| Compound | Symmetry | System | Functional | Remark | Vacuum work function [eV] | observed |
|---|---|---|---|---|---|---|
| MnFeNi | Pmmm | (110) surface, 8.0 Å film | PBEsol | doubtful | 5.13 | - |
| HfSnSe2Te2 | Pm | sheet, 1 monolayer | LDA | doubtful | 5.66 | - |
| ordered W0.5Mo0.5O3 | Amm2 | sheet, 2-layer slab | rev-vdW-DF2 | doubtful | 8.91 | - |
| In2GaS4 | P3m1 | sheet, 2-layer slab | PBE+D3(BJ) | doubtful | 4.14 | - |
| Td-WTe2 | - | sheet, 3-layer slab | PBE+D3(BJ) | doubtful: the result may have an error that comes from the set-up or the analysis | 4.39 | WTe2 (Pmn21): work function 4.9 eV ((001) face, laser ARPES) |
| TiSn2SSe5 | Cm | sheet, 2 layers | LDA | doubtful | 5.80 | - |
| VNbC2 | P-6m2 | (11-20) surface, 7.6 Å film | PBEsol | - | 3.90 | - |
| Ti3MoN2 | Imm2 | (100) face, 4.1 Å thick | PBE | - | 3.41 | - |
| MnP-type PdSi | - | (100) face, 8.3 Å thick | PBE | - | 4.87 | - |
| NbRu3Al2 | Cmmm | (010) face, 19.1 Å thick | PBEsol | - | 4.74 | - |
| PtCu | R-3m | (10-11) face, 4.6 Å thick | LDA | - | 5.79 | - |
| InSn | C2/m | (100) face, 10.8 Å thick | revPBE | - | 3.78 | - |
| FeNi | R-3m | (11-20) face, 7.6 Å thick | PBE | - | 4.21 | - |
| PdSn | - | (010) film, t ≈ 8 Å, outermost Pd atoms replaced with Pt | PBE | - | 4.39 | - |
| ZrTaSi4 | F222 | (110) face, 6.4 Å thick | PBE | - | 4.15 | - |
| Zr2Fe | I4/mcm | (101) face, 4.2 Å thick | PBEsol | - | 3.67 | - |